1. tetragonal SrMnSn [P4/nmm], P = 1.5 GPa: DFT (r2SCAN) unit-cell edge length a 4.633 Å, unit cell dimension c 7.600 Å, ρ 5.320 g/cc, average nearest-neighbour interatomic distance 3.011 Å, d_min(Sn–first shell) 2.822 Å, longest Sn–neighbour distance in the first coordination sphere 2.822 Å; vs experimental value: SrMnSn (P4/nmm) at ambient pressure: a = 4.65, c = 7.74 Å (diffraction)
2. monoclinic C6H8As8S8 [C2/m], P = 3 GPa: HSE06+D3(BJ) (remark: doubtful: the cells may differ in a second way, such as a distortion that only some of them made, so their differences needn't come from the stated change) DOS within ~0.4 eV of EF 0.227 states/eV per atom
3. rhombohedral Co2CrGaO6 [R3], +1.6% equibiaxial strain in (0001): DFT-PBEsol strain perpendicular to the (0001) plane -1.700 %
4. Nb8Re [I4/mmm], at 4 GPa: hybrid DFT (HSE06) DOS within ~0.2 eV of EF 0.920 states/eV per atom